Compound  Symmetry  Case  lab value  Functional  Remark  Result
matlockite (PbFCl)  P4/nmm  (100) surface, 6.1 Å film  -  DFT-PBEsol  -  ionization energy 6.2 eV
HfTiMo2C4  C2/m  (010) surface, 4.7 Å film  -  DFT-r2SCAN  -  calculated band gap 0.0 eV
monoclinic Y2ScLuO6  Cm  -  -  r2SCAN+D3(BJ)  -  mean electronic dielectric constant ε∞ 3.937; zero-frequency electronic refractive index (directional average) 1.984
monoclinic NiFeB2(010)  P21/m  10.6 Å slab  -  DFT-PBEsol  doubtful  mean nearest-neighbour distance 1.923 Å; slab thickness d between the centres of the outermost atoms 8.960 Å; shortest interatomic contact 1.755 Å
orthorhombic MoSiO4  Cmmm  -  -  DFT-PBE  -  cell volume per atom 10 A^3/atom
cubic Zn2Pt  Fm-3m  -  -  DFT-PBE  -  DOS near EF (about ±0.4 eV) 0.314 states/eV per atom
Bi2Se3  -  sheet  -  DFT-HSE06  -  electron affinity χ 4.9 eV
cubic ordered Zn0.25Cd0.75O  P-43m  -  -  DFT-PBE  -  cell volume per atom 16 A^3/atom
hexagonal ordered W0.5Mo0.5Te2  P-6m2  neutral W self-interstitial, 24-atom supercell, elemental reference states  -  rVV10  -  defect formation enthalpy ΔHf 3.2 eV
monoclinic Cu4LaCaGe4  C2/m  neutral La self-interstitial, 30-atom supercell, elemental reference states  -  DFT-PBE  -  defect formation enthalpy ΔHf 1.7 eV
monoclinic InLa6Mg  Cm  -  -  DFT-r2SCAN  -  DOS near EF (about ±0.4 eV) 1.210 states/eV per atom
CdTe  -  -  band gap = 1.44 eV (cubic, direct)  PBE0@PBE  -  calculated band gap 2.0 eV
trirutile-type Ta2MgO6(001)  -  13.8 Å slab  -  DFT (LDA)  doubtful: it includes the strain energy of another functional's geometry  surface energy σ 2.6 J/m^2
rhombohedral ordered In0.75Ga0.25As  R3m  Fe-on-Ga substitution, on 1 of 4 sublattice sites  -  DFT-PBE  -  ΔE_sub 1.8 eV
monoclinic ordered GeS0.5Se0.5  P21/m  sheet, 2L  GeS0.5Se0.5 (alloy, Pnma): ionisation energy = 5.6 eV (XPS)  HSE06@PBE  -  ionization energy 4.9 eV
trigonal SnSi5C4Ge2  P3m1  -  -  DFT-PBEsol  -  lattice parameter along the a axis 3.362 Å; cell parameter along the c axis 17.36 Å
monoclinic PbSn3Cs4I12  Pm  -  -  DFT-PBE  -  ρ_calc 4.566 g/cm^3; mean nearest-neighbour distance 3.326 Å; lattice parameter along the a axis 10.88 Å; b 4.836 Å; cell parameter along the c axis 18.09 Å; lattice angle β of the conventional cell 90.13 deg
monoclinic NiCo2Si6  C2/m  -  -  optB88-vdW  -  DOS near EF (about ±0.4 eV) 0.249 states/eV per atom
monoclinic Y2Ge2O7  C2/m  Ca-on-Y substitution, on 1 of 6 sublattice sites  -  DFT-PBEsol  -  lattice parameter along the a axis 6.933 Å; b 9.245 Å; cell parameter along the c axis 4.965 Å; average bond length at the dopant site (6 nearest neighbors) 2.379 Å; change in cell volume per atom 1.036 %
RuIr  R-3m  (11-20) surface, 6.7 Å film  -  DFT-PBEsol  -  WF 4.6 eV
tetragonal Au6Pt6WMo3  I4mm  -  -  MACE-MPA-0 (machine-learned potential)  -  polycrystalline shear modulus in the Voigt-Reuss-Hill approximation 44.27 GPa; E_Hill 123.2 GPa; highest Γ-point phonon frequency of the simulation cell 162.6 cm^-1; energy relative to the composition-weighted average of Mo2Pt3Au3 and W2Pt3Au3 in their P4mm forms -6.466 meV atom⁻¹
trigonal TaSi3C4  P3m1  neutral missing Ta atom, 32-atom supercell, elemental reference states  -  DFT-PBE  -  defect formation enthalpy ΔHf 3.4 eV
rhombohedral TiHfNi2O6  R3  Fe-on-Ni substitution (site 1 of 2), on 1 of 8 sublattice sites  -  DFT-PBEsol  -  lattice parameter along the a axis 5.138 Å; cell parameter along the c axis 13.53 Å; average bond length at the dopant site (6 nearest neighbors) 1.977 Å; change in cell volume per atom -0.577 %
cubic LaB6  Pm-3m  Al-on-B substitution, on 1 of 24 sublattice sites  -  PBE+D4  -  DOS near EF (about ±0.4 eV) 0.138 states/eV per atom